Crystal & Space group & System & Functional & Result & experiment \\
\hline
MnSe & R-3m, no. 166 & +1.5% biaxial strain in the (0001) plane & PBEsol & lattice parameter a 3.810 Å; c-axis lattice parameter 9.022 Å; crystallographic density Dx 5.881 g cm⁻³; average nearest-neighbour interatomic distance 2.665 Å; min. Se–1NN distance 2.665 Å; distance from Se to its farthest first-shell neighbor 2.665 Å & unstrained MnSe (cubic, Fm-3m): density 5.45 g/cm³ (298 K) \\
yellow-phase PbCsI3 & - & - & PBEsol & lattice parameter a 10.43 Å; b-axis lattice constant 4.764 Å; c-axis lattice parameter 17.65 Å; crystallographic density Dx 5.461 g cm⁻³; average nearest-neighbour interatomic distance 3.293 Å; min. I–1NN distance 3.079 Å & a = 10.45, b = 4.796, c = 17.76 Å (295 K, diffraction, on the paper's own axes) \\
RbAgNiF5 & Imma & - & PBE+U & lattice parameter a 6.259 Å; b-axis lattice constant 7.597 Å; c-axis lattice parameter 11.18 Å & - \\
ZrPbY2O6 & R32, no. 155 & - & PBEsol & lattice parameter a 5.904 Å; c-axis lattice parameter 14.52 Å; crystallographic density Dx 6.501 g cm⁻³; average nearest-neighbour interatomic distance 2.105 Å & - \\
CoMoTi & Ima2, no. 46 & - & PBEsol & lattice parameter a 4.797 Å; b-axis lattice constant 5.843 Å; c-axis lattice parameter 5.874 Å; crystallographic density Dx 8.180 g cm⁻³; average nearest-neighbour interatomic distance 2.470 Å; min. Mo–1NN distance 2.507 Å & - \\
ScAlN2 & R-3m & - & PBE & lattice parameter a 3.057 Å; c-axis lattice parameter 14.82 Å; crystallographic density Dx 4.149 g cm⁻³; average nearest-neighbour interatomic distance 2.128 Å; min. N–1NN distance 2.100 Å; distance from N to its farthest first-shell neighbor 2.212 Å & - \\
TaZrC2 & R-3m, no. 166 & +2% uniaxial strain along [0001] & PBEsol & lattice parameter a 3.193 Å; c-axis lattice parameter 16.11 Å; crystallographic density Dx 10.37 g cm⁻³; average nearest-neighbour interatomic distance 2.259 Å; min. Ta–1NN distance 2.237 Å; distance from Ta to its farthest first-shell neighbor 2.237 Å & - \\
Cs2SiF6 & Fm-3m, no. 225 & at 5 GPa & PBEsol & lattice parameter a 8.362 Å; crystallographic density Dx 4.634 g cm⁻³; average nearest-neighbour interatomic distance 1.989 Å & - \\